DFT results

At the DFT (PBEsol) level, a neutral Cl vacancy in rock-salt CsCl [Fm-3m] (32-atom cell) shows a largest local magnetic moment (spin contribution) of 0.012 μ_B.
At the r2SCAN meta-GGA level, Hf substituting for Nb in Zr3NbC4 [R-3m] (1 in 4) shows a DOS within ~0.4 eV of E_F of 0.198 states/eV per atom.
At the DFT (PBE) level, a LaPd2In(10-10) slab [No. 194] (12.0 Å slab) (remark: doubtful: it includes the strain energy of another functional's geometry) shows a surface energy σ of 1.2 J/m2.
According to DFT-LDA, a neutral Nb-on-Ta antisite in TaNb2N3 [P-6m2] (24-atom cell, from the pure elements) has a ΔE_f of 0.0 eV.
At the DFT (PBE) level, the (010) surface of WMo4 [Fmmm] (4.4 Å film) shows a work function of 4.6 eV.
According to DFT (PBEsol), a TiGeSi(0 0 1) slab [No. 15] (4.3 Å slab) has a mean nearest-neighbour distance of 2.504 angstrom, a distance between the top and bottom atomic planes of the slab of 2.403 angstrom and a minimum atomic pair distance r_min of 2.405 angstrom.
According to DFT-LDA, Co [Fm-3m] has a DOS within ~0.4 eV of E_F of 1.227 states/eV per atom, a spin polarisation near the Fermi level of -52.40 % and a largest local magnetic moment (spin contribution) of 1.635 μ_B. In experiments on Co (cubic close-packed (fcc), nanocrystalline, Fm-3m), the ordered moment is 1.8 μB (film, 21.6 nm, for Co, 300 K, SQUID magnetometry).
At the DFT (PBEsol) level, a neutral potassium-site vacancy in K2SbNbO6 [No. 25] (supercell of 40 atoms) (remark: doubtful) shows a total spin magnetic moment of the cell of 0.337 μ_B and a largest local magnetic moment (spin contribution) of 0.037 μ_B.
At the DFT (PBE) level, a selenium-on-sulfur substitution (next to 2 Hf and 2 Te) in a sheet of ordered HfTe1.5S1.5 (8.33% Se doping) shows a DOS within ~0.4 eV of E_F of 0.162 states/eV per atom.
At the DFT (PBEsol) level, a CoCu(0 0 1) slab [No. 10] (12.1 Å slab) shows a work function of 5.1 eV.
At the DFT (PBEsol) level, tetragonal AgGaS2 shows an atomic volume of 21 Å³/atom. When it is measured, the volume is 21.30 Å³/atom (diffraction).
At the DFT-LDA level, a PbSi5C6(10-10) slab [No. 157] (9.6 Å slab) (remark: doubtful: it includes the strain energy of another functional's geometry) shows a surface energy σ of 2.6 J/m2.
At the DFT (PBE) level, Ag2CuAl [No. 156] (remark: doubtful) shows a mean magnitude of the group velocity on the Fermi surface of 9.529 10⁵ m/s.
At the DFT-LDA level, an aluminum-on-silicon substitution in ordered Sn0.5Si0.5O2 [No. 7] (substituted fraction x = 1/4) shows a total spin magnetic moment of the cell of 1 μ_B and a largest local magnetic moment (spin contribution) of 0.372 μ_B.
At the PW91 level, a ferroelectric orthorhombic HfO2(1 0 0) slab (5.3 Å slab) shows an electron affinity χ of 3.2 eV. Experiment gives HfO2 (phase not stated) an electron affinity of 2.7 eV.
At the DFT (PBE) level, an ordered InP0.6As0.4(0 1 0) slab [No. 8] (6.4 Å slab) shows an electron affinity χ of 4.4 eV.
According to DFT (PBE), Nb4FeSe8 [No. 12] has a theoretical band-gap energy of 0.0 eV. In the lab, Nb4FeSe8 (P63/mmc) shows a band gap of 0 eV (metallic, no gap).
At the PBE0@PBE level, a neutral sulfur-site vacancy (site 2 of 2) in BaPbS2O8 [No. 26] (supercell of 24 atoms) shows a theoretical E_gap (HOMO-LUMO) of 2.282 eV, a total spin magnetic moment of the cell of 2 μ_B and a largest local magnetic moment (spin contribution) of 0.599 μ_B.
According to r²SCAN+D3(BJ), a zinc-on-aluminum substitution in ordered In0.5Al0.25Ga0.25Te [No. 156] (substituted fraction x = 1/4) (remark: doubtful: the moment doesn't fit the electron count, so bands are partly filled on this k-mesh) has a theoretical largest E_g near the Fermi energy of 0.559 eV and a theoretical E_gap (HOMO-LUMO) of 0.000 eV.
According to revPBE, a CsCl-type LiAg(1 1 0) slab (11.2 Å slab) has a theoretical band-gap energy of 0.0 eV.
At the revPBE level, a lead-on-lithium substitution in ScLiSn [No. 216] (substituted fraction x = 1/8) (remark: doubtful: it includes the strain energy of another functional's geometry) shows an energy of substitution of 1.3 eV.
According to RPBE, F substituting for O in alpha-cristobalite GeO2 [P41212] (1 in 16) (remark: doubtful: it includes the strain energy of another functional's geometry) has an energy of substitution of 0.6 eV.
At the DFT (PBE) level, a neutral F vacancy in CaF2 [Fm-3m] (24-atom cell) shows a theoretical largest E_g near the Fermi energy of 5.336 eV and a theoretical E_gap (HOMO-LUMO) of 0.610 eV. When undoped CaF2 (Fm-3m) is measured, the band gap is 11.8 eV.
According to DFT (PBEsol), a (110)-cut slab of AlAs (roughly 14 Å in thickness, outermost As sites occupied by N) has a work function of 4.7 eV.